{"compound": "monoclinic MgIn2P12N22", "space_group": "Pm", "method": "r²SCAN", "net magnetic moment μ [μ_B/atom]": 0.00}
{"compound": "π-Cr3Ni2N", "method": "r²SCAN", "volume per atom [A^3/atom]": 10.8}
{"compound": "SiS", "space_group": "Pnma", "system": "(101) surface", "method": "r²SCAN+D4", "work function [eV]": 5.28}
{"compound": "monoclinic Mn2AlHfSiN5", "space_group": "P21", "method": "r²SCAN", "crystallographic density D_x [g/cm3]": 5.82, "decomposition energy (negative if stable) [meV atom⁻¹]": 82, "cohesive energy (E_coh) [eV atom⁻¹]": 5.70}
{"compound": "trigonal KV6S8", "space_group": "P-3", "method": "r²SCAN", "net magnetic moment μ [μ_B/atom]": 0.00}
{"compound": "NaCaMgAlS4", "space_group": "Pc", "method": "r²SCAN", "remark": "relaxed again to a b axis 15% shorter than its try's", "piezoelectric d coefficient for hydrostatic loading [pC/N]": 25.1, "max. piezoelectric shear coefficient d_shear [pC/N]": 36.3, "max. thickness-shear k² [%]": 24.3}
{"compound": "2H-WSe2", "space_group": "P63/mmc", "method": "r²SCAN+rVV10", "shear modulus μ [GPa]": 38, "E [GPa]": 92, "expt.": "WSe2 (P63/mmc): Young's modulus = 258.6 GPa (monolayer)"}
{"compound": "cubic Li4RhPd6P6", "space_group": "Im-3m", "method": "r²SCAN", "crystallographic density D_x [g/cm3]": 6.58, "decomposition energy (negative if stable) [meV atom⁻¹]": 49, "cohesive energy (E_coh) [eV atom⁻¹]": 3.98, "density of states at the Fermi level [per eV per atom]": 0.27}
{"compound": "tetragonal TiO (titanium monoxide)", "space_group": "I4/mmm", "method": "r²SCAN+U", "shear modulus μ [GPa]": 70, "E [GPa]": 185}
{"compound": "tetragonal LiAlO2 (lithium aluminate)", "space_group": "P-4m2", "system": "temperature: 300, grain: 20", "method": "Boltzmann equation in r²SCAN", "κ_l,avg (300 K, phonon BTE, r2SCAN) [W m⁻¹ K⁻¹]": 81.05, "minimum principal component of κ_ph(300 K) from the BTE at the r²SCAN level [W m⁻¹ K⁻¹]": 31.36, "max-to-min anisotropy ratio of the phonon thermal conductivity at 300 K from r²SCAN BTE calculations": 3.38, "r2SCAN BTE mode-averaged phonon linewidth normalized by frequency at 300 K [%]": 0.44, "relative coherence contribution to the lattice thermal conductivity at 300 K (BTE, r2SCAN) [%]": 0.21, "mean phonon thermal conductivity κ_ph at 300 K and 20 nm grain size calculated with the r2SCAN functional [W m⁻¹ K⁻¹]": 23.7, "expt.": "LiAlO2 (P41212): thermal conductivity = 13.5 W/(m K) (300 K, experimental value quoted from Ortiz et al.)"}
{"compound": "Cu4ZnFeGe2S8", "space_group": "Amm2", "method": "time-dependent r²SCAN", "main peak position of the TDDFT energy-loss function [eV]": 19.7}
{"compound": "LaBi", "space_group": "Fm-3m", "method": "r²SCAN+rVV10", "ΔH_f [eV atom⁻¹]": -1.30, "expt.": "formation enthalpy = -53 kcal/mol (NaCl type)"}